First-principles data

Q: What does HSE06 hybrid DFT give for RbCaH<sub>2</sub>F (space group P4/mmm)?
A: The lattice constant a is 4.524 Å, the lattice constant c is 4.471 Å, the density is 2.660 g/cm³ and the mean distance to the nearest neighbour is 2.435 Å.

As measured, unstrained SiO2 (quartz, P3121) has a refractive index of 1.54 (at 633 nm). As measured, unstrained SiO2 (α-quartz, P3121) has an exciton binding energy of 0.6 eV (single crystal, approximate, absorption edge minus first exciton peak).
Q: What does HSE06+BSE give for moganite (SiO<sub>2</sub>) (under biaxial strain of +1.5% in the (010) plane)?
A: The binding energy of the lowest direct exciton is 1.159 eV and the refractive index at 589 nm with excitons is 1.591.

Measurements on CuAlSe2 (I-42d) find a volume of 21.54 Å³/atom (diffraction).
Q: What does r2SCAN meta-GGA give for CuAlSe2 (space group P63/mmc)?
A: The volume is 22 Å³ per atom.

Task: estimate the DFT (PBEsol) result for AlGeSb (space group R-3m) (with the lattice vectors of GaGeSb).
Answer: density of states within about 0.2 eV of the Fermi level 0.104 states/eV per atom